Computed values

We ran r2SCAN+D3(BJ) on HfTiBr6 (P-31m) (remark: doubtful: the k-mesh, or the interpolation on it, may be too coarse) and found that its highest spin magnetic moment among all atomic sites is 0.619 Bohr magnetons.
We ran WC on Cl6MnSn (P312) (remark: not the ground state) and found that its volume per atom is 23 Å^3/atom.
When MnFe3Co3 (Fmm2) (-1.2% uniaxial strain along [010]) is calculated with DFT-r2SCAN, the cell parameter a is 2.872 angstrom, the unit-cell edge length b is 4.011 angstrom, the c-axis lattice parameter is 28.14 angstrom, the crystallographic density Dx is 8.179 g cm⁻³, the mean NN distance is 2.448 angstrom and the d_min(Co–first shell) is 2.436 angstrom.
We ran DFT-HSE06 on Cu2MgSSe3Si (Cm) (-0.8% biaxial strain parallel to (001)) and found that its electron band mass is 0.20 mₑ.
We ran DFT-r2SCAN on AgCs4Li3Te8Ti2 (C2) ((001)-plane biaxial strain: +2%, cell clamped out of plane) and found that its mean NN distance is 2.962 angstrom, its d_min(Te–first shell) is 2.624 angstrom and its d_max from Te to its first coordination shell is 2.844 angstrom.
When BaLi2O4Sn (I-42m) is calculated with rigid-ion Morse (force field) (remark: without LO-TO splitting), the highest optical phonon frequency at Γ is 688 1/cm.
When high-pressure O3U is calculated with DFT-r2SCAN (remark: doubtful: two programs disagree under PBEsol), the mean NN distance is 1.934 angstrom, the d_min(U–first shell) is 1.839 angstrom and the d_max from U to its first coordination shell is 1.864 angstrom.
We ran DFT-r2SCAN on PtTi5 (Cmmm) (uniaxial ε_[010] = +3%, ε⊥ = 0) and found that its mean NN distance is 2.742 angstrom, its d_min(Ti–first shell) is 2.729 angstrom and its d_max from Ti to its first coordination shell is 3.453 angstrom.
We ran DFT-r2SCAN on Cu12FeIn3 (P4/mmm) and found that its magnetic moment per atom is 0.2 Bohr magnetons per atom.
We ran DFT (LDA) on MoNbS4 (R3m) (+3% shear deformation between [11-20] and [1-100]) and found that its computed Eg is 0.0 eV.
When CuAu-type As2GaIn is calculated with WC, the reflectance R at λ = 589 nm is 40.91 %, the n(589 nm) is 3.833, the k at 589 nm is 1.610, the n(193 nm) is 0.968 and the k at 193 nm is 2.400.
We ran DFT-r2SCAN on BiHInTl (P3m1) and found that its hole conductivity effective mass (directional harmonic mean) is 0.234 mₑ.
When CdMoZr2 (P4/mmm) is calculated with LAK, the volume per atom is 22 Å^3/atom.
When LaO2TeY (I4mm) ((001)-plane biaxial strain: -2.4%, cell clamped out of plane) is calculated with SevenNet-0 (machine-learned potential), the energy relative to the unstrained structure is 14.00 meV atom⁻¹ and the average in-plane normal stress (+ tensile, − compressive) is -4.557 GPa.
We ran SevenNet-0 (machine-learned potential) on Cs3SO4F (I4/mcm) and found that its Hill-averaged shear modulus GH is 9.36 GPa, its E_VRH is 24.64 GPa, its elastic modulus C11 is 31.45 GPa, its elastic modulus C12 is 16.80 GPa, its elastic modulus C13 is 16.84 GPa and its elastic modulus C33 is 38.98 GPa.
When CoGaOsZr (F-43m) is calculated with DFT-PBEsol, the formation enthalpy is -0.4 eV per atom.
When Ca2PtRh3 (R-3m) (at 2.5 GPa) is calculated with DFT-r2SCAN, the cell parameter a is 5.281 angstrom, the c-axis lattice parameter is 13.10 angstrom, the crystallographic density Dx is 9.194 g cm⁻³ and the mean NN distance is 2.797 angstrom.
When ZrSnSe2S2 (P-4) is calculated with DFT-PBEsol, the hole conductivity effective mass (directional harmonic mean) is 1.026 mₑ.
We ran r2SCAN+D3(BJ) on AsB4Mo10P (I422) (ε_[100] = +1%, uniaxial) and found that its volume per atom is 12 Å^3/atom.
When SnBr2 (Pnma) (+1.5% uniaxial strain along [001]) is calculated with DD-r2SCANH, the computed Eg is 3.6 eV. When unstrained SnBr2 (Pnma) is measured, the band gap is 3.4 eV (powder, 300 K, diffuse reflectance).
We ran HSE12s on Ba2Cu3Ga4Pd (P-4m2) and found that its volume per atom is 22 Å^3/atom.
When CaPt2AlSn (P4/nmm) is calculated with AM05, the formation enthalpy is -0.8 eV per atom.
When LuMn2Sn2 (I4/mmm) is calculated with DFT-r2SCAN (remark: not the ground state; doubtful), the formation enthalpy is -0.2 eV per atom.
When Ag5Ga4 (I4/mmm) is calculated with DFT-PBEsol, the crystallographic density Dx is 9.116 g cm⁻³, the mean NN distance is 2.822 angstrom, the cell parameter a is 8.742 angstrom, the c-axis lattice parameter is 3.900 angstrom and the mean Ga-site bond distance (CN = 12) is 2.857 angstrom.
We ran BEEF-vdW on Be4FeSn (F-43m) (remark: without LO-TO splitting) and found that its highest optical phonon frequency at Γ is 722 1/cm.
We ran TASK on GaAl3P3As (R3m) (on the lattice of GaAl3P3Sb) and found that its hole conductivity effective mass (directional harmonic mean) is 0.322 mₑ.
We ran DFT (LDA) on SiSn (I-4) (+1.6% biaxial strain in the (001) plane) and found that its computed Eg is 0.3 eV.
We ran DFT-r2SCAN on AlCu3Nb (Cmcm) and found that its DOS near EF (about ±0.2 eV) is 0.441 states/eV per atom.
When NiAg3O6 (Cmmm) is calculated with CHGNet 0.3.0 (machine-learned potential) (remark: doubtful: it relaxed to a cell whose proportions differ from the given one's by over 8%), the bulk modulus B is 117 GPa.
We ran DFT-r2SCAN on InAlNAs (R3m) and found that its crystallographic density Dx is 5.156 g cm⁻³, its mean NN distance is 2.139 angstrom, its cell parameter a is 3.718 angstrom, its c-axis lattice parameter is 37.25 angstrom and its mean N-site bond distance (CN = 4) is 2.134 angstrom.
We ran DFT-HSE06 on Al2BaO6Sn (R-3) and found that its volume per atom is 14 Å^3/atom.
When Ga2Pu (P6/mmm) (+0.75% biaxial strain parallel to (11-20)) is calculated with PBEsol+SOC, the magnetic moment per atom is 1.6 Bohr magnetons per atom.